DFT results

WC gives titanium aluminum nitride (Ti3AlN4) in #156 a near-Fermi-level density of states (DOS, window half-width ≈ 0.2 eV) of 0.605 states/eV per atom.

GGA-PBE gives tin cadmium telluride (SnCdTe2) in #166 a near-Fermi-level density of states (DOS, window half-width ≈ 0.2 eV) of 0.265 states/eV per atom and an average band velocity magnitude at EF of 6.143 10⁵ m/s.

GGA-PBE gives alpha-Co in #194 a near-Fermi-level density of states (DOS, window half-width ≈ 0.2 eV) of 0.840 states/eV per atom, an average band velocity magnitude at EF of 3.488 10⁵ m/s, a degree of spin polarisation around EF of -62.14 % and a max. atomic spin moment ms of 1.649 Bohr magnetons. When it is measured, the ordered moment is 1.71 μB (powder, for Co).

LDA gives simple cubic Sb (remark: doubtful) a near-Fermi-level density of states (DOS, window half-width ≈ 0.2 eV) of 0.504 states/eV per atom.

r²SCAN predicts that a sheet of ScGeGaTe4 (on the lattice of ScGeSbTe4) has a near-Fermi-level density of states (DOS, window half-width ≈ 0.2 eV) of 0.308 states/eV per atom.

LDA gives tantalum silicide (Ta2Si) in #140 a near-Fermi-level density of states (DOS, window half-width ≈ 0.2 eV) of 0.582 states/eV per atom.

r²SCAN gives Sb2RuCoO6 in #99 a near-Fermi-level density of states (DOS, window half-width ≈ 0.2 eV) of 0.456 states/eV per atom, a degree of spin polarisation around EF of -60.92 % and a max. atomic spin moment ms of 2.740 Bohr magnetons.

PW91 predicts that vanadium aluminum gallium oxide (V2AlGaO6) in #146 has a near-Fermi-level density of states (DOS, window half-width ≈ 0.2 eV) of 0.527 states/eV per atom, a degree of spin polarisation around EF of 100 % and a max. atomic spin moment ms of 1.832 Bohr magnetons.

GGA-PBEsol predicts that TiCu in P-6m2 (at 7.5 GPa) has a near-Fermi-level density of states (DOS, window half-width ≈ 0.2 eV) of 0.973 states/eV per atom and an average band velocity magnitude at EF of 3.142 10⁵ m/s.

GGA-PBEsol gives titanium bismuth aluminum oxide (Ti2BiAlO6) in #123 (external pressure of 2.5 GPa) a near-Fermi-level density of states (DOS, window half-width ≈ 0.2 eV) of 0.118 states/eV per atom.

SCAN predicts that hexagonal Co2Ge has a near-Fermi-level density of states (DOS, window half-width ≈ 0.2 eV) of 0.864 states/eV per atom.

LDA predicts that tetragonal WSi2 in #139 (uniaxial strain ∥ [001]: -2.4%) has a near-Fermi-level density of states (DOS, window half-width ≈ 0.2 eV) of 0.083 states/eV per atom.

GGA-PBEsol gives hafnium rhenium selenide (HfReSe4) in #10 (external pressure of 4 GPa) a near-Fermi-level density of states (DOS, window half-width ≈ 0.2 eV) of 0.477 states/eV per atom.

GGA-PBEsol gives FePt2Ni in P4/mmm (remark: not the ground state) a near-Fermi-level density of states (DOS, window half-width ≈ 0.2 eV) of 0.846 states/eV per atom, an average band velocity magnitude at EF of 3.493 10⁵ m/s, a degree of spin polarisation around EF of -53.32 % and a max. atomic spin moment ms of 3.069 Bohr magnetons.

GGA-PBE gives potassium osmium molybdenum oxide (K2OsMoO6) in #123 a near-Fermi-level density of states (DOS, window half-width ≈ 0.2 eV) of 0.292 states/eV per atom, an isotropic shear modulus μ (Hill approximation) of 110.4 GPa, a Hill Young's modulus EH of 277.2 GPa, a C11 of 371.2 GPa, a C12 of 122.4 GPa and a C13 of 79.27 GPa.

LDA predicts that titanium rhenium germanide (TiReGe) in #189 (uniaxial strain ∥ [11-20]: -1%) (remark: doubtful: the k-mesh, or the interpolation on it, may be too coarse) has a near-Fermi-level density of states (DOS, window half-width ≈ 0.2 eV) of 0.244 states/eV per atom.

GGA-PBEsol predicts that intermetallic MnCoNi6 in #123 has a near-Fermi-level density of states (DOS, window half-width ≈ 0.2 eV) of 1.182 states/eV per atom, a degree of spin polarisation around EF of -60.88 % and a max. atomic spin moment ms of 3.220 Bohr magnetons.

GGA-PBE gives niobium molybdenum nitride (NbMoN2) in #164 (uniaxial strain ∥ [0001]: -1%) a near-Fermi-level density of states (DOS, window half-width ≈ 0.2 eV) of 0.382 states/eV per atom.

GGA-PBE gives L12 La3In in Pm-3m (-2% biaxial strain in the (110) plane) a near-Fermi-level density of states (DOS, window half-width ≈ 0.2 eV) of 1.410 states/eV per atom, an E_strain of 5.743 meV atom⁻¹ and a mean biaxial stress (tension positive) of -1.509 GPa.

RPBE gives potassium tantalum chloride (K2TaCl6) in #225 a near-Fermi-level density of states (DOS, window half-width ≈ 0.2 eV) of 0.817 states/eV per atom.

r²SCAN gives V3NbSi3Ge in #6 a near-Fermi-level density of states (DOS, window half-width ≈ 0.2 eV) of 0.505 states/eV per atom.

GGA-PBEsol predicts that PbSiGe2 in #160 (uniaxial strain ∥ [1-100]: -2%) has a near-Fermi-level density of states (DOS, window half-width ≈ 0.2 eV) of 0.153 states/eV per atom, an average band velocity magnitude at EF of 6.204 10⁵ m/s, an E_strain of 2.483 meV atom⁻¹ and a uniaxial stress (tension positive) of -1.432 GPa.

rev-vdW-DF2 predicts that MoSbBr in #187 has a near-Fermi-level density of states (DOS, window half-width ≈ 0.2 eV) of 1.080 states/eV per atom.

GGA-PBEsol predicts that hafnium zirconium carbide (Hf2Zr3C5) in #166 (uniaxial strain ∥ [1-100]: -1%) has a near-Fermi-level density of states (DOS, window half-width ≈ 0.2 eV) of 0.149 states/eV per atom, an E_strain of 1.710 meV atom⁻¹ and a uniaxial stress (tension positive) of -4.264 GPa.

LDA predicts that γ-Ni has a near-Fermi-level density of states (DOS, window half-width ≈ 0.2 eV) of 1.615 states/eV per atom, an average band velocity magnitude at EF of 2.929 10⁵ m/s, a degree of spin polarisation around EF of -78.42 %, an isotropic shear modulus μ (Hill approximation) of 114.0 GPa, a Hill Young's modulus EH of 298.6 GPa and a C11 of 352.6 GPa. When Ni (Fm-3m) is measured, the shear modulus is 73 GPa (approximate, sample dependent), the Young's modulus is 207 GPa (bulk) and the C11 is 247 GPa (cubic, single crystal, 298 K).

GGA-PBEsol predicts that tantalum niobium nitride (TaNb2N3) in #8 (uniaxial strain ∥ [010]: +1.5%) has a near-Fermi-level density of states (DOS, window half-width ≈ 0.2 eV) of 0.087 states/eV per atom, an E_strain of 3.448 meV atom⁻¹ and a uniaxial stress (tension positive) of 7.356 GPa.

LAK predicts that intermetallic RhCo in #166 (under biaxial strain of +1.2% in the (11-20) plane) has a near-Fermi-level density of states (DOS, window half-width ≈ 0.2 eV) of 0.839 states/eV per atom, an average band velocity magnitude at EF of 4.792 10⁵ m/s, a degree of spin polarisation around EF of -57.71 % and a max. atomic spin moment ms of 2.206 Bohr magnetons.

GGA-PBE predicts that zirconium vanadium silicide (ZrVSi2) in #166 has a near-Fermi-level density of states (DOS, window half-width ≈ 0.2 eV) of 0.842 states/eV per atom, an average band velocity magnitude at EF of 2.905 10⁵ m/s, a C11 of 201.1 GPa, a C12 of 86.37 GPa, a C13 of 123.3 GPa and a C33 of 96.58 GPa.

GGA-PBE predicts that Cr3MnSi4 in R3 (+1.6% biaxial strain in the (0001) plane, other dimensions held) has a near-Fermi-level density of states (DOS, window half-width ≈ 0.2 eV) of 0.827 states/eV per atom and a degree of spin polarisation around EF of 8.61 %.

LDA gives copper zinc tin oxide (Cu2ZnSnO4) in #164 (remark: doubtful) a near-Fermi-level density of states (DOS, window half-width ≈ 0.2 eV) of 0.473 states/eV per atom.

LDA gives CdSiF6 in P4/mmm a near-Fermi-level density of states (DOS, window half-width ≈ 0.2 eV) of 0.082 states/eV per atom.

PW91 gives Co3Rh in R-3m a near-Fermi-level density of states (DOS, window half-width ≈ 0.2 eV) of 1.246 states/eV per atom, an average band velocity magnitude at EF of 2.966 10⁵ m/s, a degree of spin polarisation around EF of -51.01 % and a max. atomic spin moment ms of 1.834 Bohr magnetons.